When SnInCu (space group P4<sub>2</sub>/mmc) is calculated with PBEsol, the calculated bandgap energy is 0.00 eV. We ran r²SCAN+rVV10 on AlGeTe3 (space group P-31m) and found that its directional harmonic mean hole mass ⟨1/m<sub>h</sub>*⟩⁻¹ is 0.314 mₑ. When Ba2RhPdSn4 (space group Amm2) (-3% biaxial strain in the (100) plane) is calculated with PBEsol, the volume is 25.6 Å3/atom. We ran SevenNet-l3i5 (machine-learned potential) on CaZrPb2O6 (space group F-43m) and found that its lowest ω<sub>opt</sub>(Γ) (< 0 if imaginary) is -210.9 1/cm. When Zn<sub>7</sub>S<sub>5</sub>SeTe (space group R3m) is calculated with r²SCAN, the ΔE<sub>f</sub> is -0.86 eV per atom. When Ru<sub>4</sub>Ir<sub>2</sub>MoW (space group Amm2) is calculated with PBEsol, the calculated bandgap energy is 0.00 eV. We ran GW (G0W0@r²SCAN) on ScGe<sub>2</sub>SbTe<sub>5</sub> (space group P3m1) ((0001) biaxial strain, ε = -2%) and found that its calculated bandgap energy is 0.54 eV. When Ir4BSi (space group C2/m) is calculated with PBEsol (remark: without LO-TO splitting), the highest optical phonon frequency at Γ is 736 1/cm. We ran MACE-MPA-0 (machine-learned potential) on RhCo2Ni (space group Pmm2) (+1.5% biaxial strain in the (001) plane, other dimensions held) and found that its elastic strain energy is 7.911 meV per atom and its mean in-plane stress (negative in compression) is 6.780 GPa. We ran vdW-DF-C09 on Nb<sub>3</sub>Zr<sub>3</sub>N<sub>4</sub>O<sub>6</sub> (space group Amm2) (remark: doubtful: the average over energy may be far from the value at the Fermi level itself, and can even change the other way) and found that its N(E) within ~0.4 eV of E<sub>F</sub> is 0.391 states/eV per atom. When PtCo<sub>4</sub>Ti (space group F-43m) is calculated with LDA, the C<sub>44</sub> is 101.7 GPa, the highest spin magnetic moment among all atomic sites is 1.220 Bohr magnetons, the MCA energy (positive for easy-axis anisotropy) is 0.000 meV per atom, the uniaxial magnetocrystalline anisotropy constant K<sub>u</sub> (positive for easy axis) is 0.000 MJ/m³, the orbital magnetic moment of the most magnetic element is 0.035 Bohr magnetons and the Poisson's ratio ν<sub>H</sub> in the Hill approximation is 0.316. When HgCd<sub>5</sub>STe<sub>5</sub> (space group Pmm2) is calculated with evGW0@r²SCAN, the strong-absorption onset (α = 10 μm⁻¹) is 2.461 eV, the optical reflectivity at a wavelength of 589 nm is 25.27 %, the refractive index n (λ = 589 nm) is 2.973, the k at 589 nm is 0.360, the refractive index n (λ = 193 nm) is 1.954 and the k at 193 nm is 1.767. We ran MS0 on Nb3Co4Al (space group P4/mmm) and found that its N(E) within ~0.2 eV of E<sub>F</sub> is 0.377 states/eV per atom. We ran GW (G0W0@r²SCAN) on PbSnLi<sub>8</sub>O<sub>8</sub> (space group Amm2) and found that its calculated E<sub>g</sub>^dir is 4.136 eV. When SnNa<sub>2</sub>MgS<sub>4</sub> (space group P-42m) (cell parameters taken from MgAg<sub>2</sub>SnS<sub>4</sub>) is calculated with SOGGA (remark: doubtful), the directional harmonic mean hole mass ⟨1/m<sub>h</sub>*⟩⁻¹ is 1.869 mₑ. We ran AM05 on Ir<sub>2</sub>Cr (space group C2/m) (remark: doubtful: it includes the strain energy of another functional's geometry) and found that its ΔE<sub>f</sub> is -0.19 eV per atom. When AlPtCoTi (space group Pmma) (uniaxial strain ε = +0.75% along [010]) is calculated with r²SCAN-L, the N(E) within ~0.2 eV of E<sub>F</sub> is 0.686 states/eV per atom. When Cu3PS4 (space group I-42m) is calculated with TASK, the directional harmonic mean hole mass ⟨1/m<sub>h</sub>*⟩⁻¹ is 0.563 mₑ. We ran PET-OMat-S (machine-learned potential) on MnCdSe<sub>2</sub> (space group Cm) ((001) biaxial strain, ε = +0.8%) and found that its volume is 28.0 Å3/atom. We ran LDA on L12 Ir<sub>3</sub>U and found that its volume is 15.8 Å3/atom. Experiment gives Ir3U (Pm-3m) a volume of 16.28 Å³/atom (diffraction). We ran PBEsol on rubidium lead trichloride (RbPbCl<sub>3</sub>) (space group R-3) ((11-20) biaxial strain, ε = -0.8%) and found that its elastic strain energy is 0.218 meV per atom and its mean in-plane stress (negative in compression) is -0.118 GPa. When HfSc<sub>2</sub>CaO<sub>6</sub> (space group P-6m2) is calculated with HSE06, the calculated E<sub>g</sub>^dir is 1.089 eV and the median optical transition energy E<sub>med</sub> is 8.888 eV. We ran PBEsol on AlB2N3 (space group P63mc) and found that its strong-absorption onset (α = 10 μm⁻¹) is 5.221 eV, its optical reflectivity at a wavelength of 589 nm is 15.28 %, its refractive index n (λ = 589 nm) is 2.284, its k at 589 nm is 0.000, its refractive index n (λ = 193 nm) is 2.887 and its k at 193 nm is 0.799. When PbZnO<sub>3</sub> (space group R32) is calculated with r²SCAN+rVV10, the ΔE<sub>f</sub> is -1.26 eV per atom. We ran r²SCAN+rVV10 on hexagonal boron nitride and found that its calculated bandgap energy is 4.11 eV. Experiment gives it a band gap of 5.8 eV (hexagonal, 298 K). When Ba3Y4O9 (space group R3) (-1% biaxial strain in the (10-10) plane) is calculated with PBEsol, the c is 25.03 Å, the mass density is 5.743 g/cm³, the mean NN distance is 2.282 Å, the shortest O–neighbor distance in the first coordination shell is 2.182 Å, the maximum first-shell bond length around oxygen is 2.416 Å and the lattice strain perpendicular to the (10-10) planes is 0.806 %. Experimentally, unstrained Ba3Y4O9 (R3) has a = 6.11, c = 25.187 Å (293 K, X-ray and neutron powder diffraction). We ran MACE-MPA-0 (machine-learned potential) on GaCo<sub>4</sub>Fe<sub>3</sub> (space group P4/mmm) and found that its ΔE<sub>f</sub> is -0.14 eV per atom. We ran r²SCAN on MoLi<sub>2</sub>S<sub>4</sub> (space group Fd-3m) and found that its ΔE<sub>f</sub> is -0.92 eV per atom. When V<sub>3</sub>Ta<sub>3</sub>Ti<sub>2</sub> (space group Immm) (cell parameters taken from Ti<sub>2</sub>Ta<sub>3</sub>Nb<sub>3</sub>) is calculated with PBEsol, the N(E) within ~0.2 eV of E<sub>F</sub> is 1.704 states/eV per atom. When LaZnSb (space group P63/mmc) is calculated with HSE06 (remark: doubtful: it includes the strain energy of another functional's geometry), the ΔE<sub>f</sub> is -0.86 eV per atom. We ran r²SCAN on neptunium(III) chloride (NpCl<sub>3</sub>) (space group P6<sub>3</sub>/m) and found that its ΔE<sub>f</sub> is -2.43 eV per atom. In the lab, it shows a formation enthalpy of -904 kJ/mol (hexagonal, 298 K). When Al<sub>3</sub>Ga<sub>4</sub>Sb<sub>4</sub>As<sub>3</sub> (space group Imm2) is calculated with PBEsol, the ΔE<sub>f</sub> is -0.18 eV per atom.